{"compound": "Cs2InPaO5", "space_group": "#74", "method": "r²SCAN", "net spin moment [μB per atom]": 0.00}
{"compound": "Cs2NiI4", "space_group": "#63", "method": "r2SCAN+rVV10", "formation energy [eV per atom]": -1.14}
{"compound": "Cs2RbNpO5", "space_group": "#63", "method": "r²SCAN", "crystallographic density Dx [g cm⁻³]": 5.73, "energy relative to competing phases [meV per atom]": 35, "cohesive energy Ec [eV per atom]": 4.64}
{"compound": "CsIrCl5", "space_group": "#13", "method": "r2SCAN+rVV10", "net spin moment [μB per atom]": 0.00}
{"compound": "Li3Fe5S8", "space_group": "P1", "method": "r2SCAN+rVV10", "formation energy [eV per atom]": -0.81}
{"compound": "CsZnP", "space_group": "#194", "method": "r2SCAN+rVV10", "net spin moment [μB per atom]": 0.00}
{"compound": "RbBF4", "space_group": "P4/nbm", "measured": "RbBF4 (Pnma): volume 15.61 Å³/atom (diffraction)", "method": "r²SCAN", "volume per atom [Å³ per atom]": 15.4}
{"compound": "K4La7Cl25", "space_group": "Pm", "method": "r²SCAN", "net spin moment [μB per atom]": 0.00}
{"compound": "CeCo2Ge2", "space_group": "#139", "method": "GGA-PBE", "bulk modulus [GPa]": 116}
{"compound": "BaNi2F6", "space_group": "#225", "method": "r²SCAN", "volume per atom [Å³ per atom]": 14.1}
{"compound": "Rh3Te4", "space_group": "#166", "method": "r2SCAN+rVV10", "volume per atom [Å³ per atom]": 22.6}
{"compound": "double perovskite Ca2FeOsO6", "method": "r²SCAN", "maximum altermagnetic splitting ΔE_max [eV]": 0.14, "average altermagnetic (AM) splitting of opposite-spin bands [eV]": 0.025, "altermagnetic (AM) stabilisation energy ΔE = min(E_non-AM) − min(EAM) [meV per magnetic atom]": 7.7}
{"compound": "Gd4MgZn", "space_group": "P4/mmm", "method": "GGA-PBE", "crystallographic density Dx [g cm⁻³]": 6.98, "energy relative to competing phases [meV per atom]": 16, "cohesive energy Ec [eV per atom]": 3.03, "density of states at the Fermi level [per eV per atom]": 1.13}
{"compound": "CaMnO3", "space_group": "Fddd", "method": "r2SCAN+U", "crystallographic density Dx [g cm⁻³]": 3.98}
{"compound": "C4S6", "space_group": "#14", "measured": "volume 19.03 Å³/atom (293 K, diffraction)", "method": "r2SCAN+D4", "volume per atom [Å³ per atom]": 19.3}
{"compound": "Ta3W5B7", "space_group": "#38", "method": "r²SCAN", "formation energy [eV per atom]": -0.54}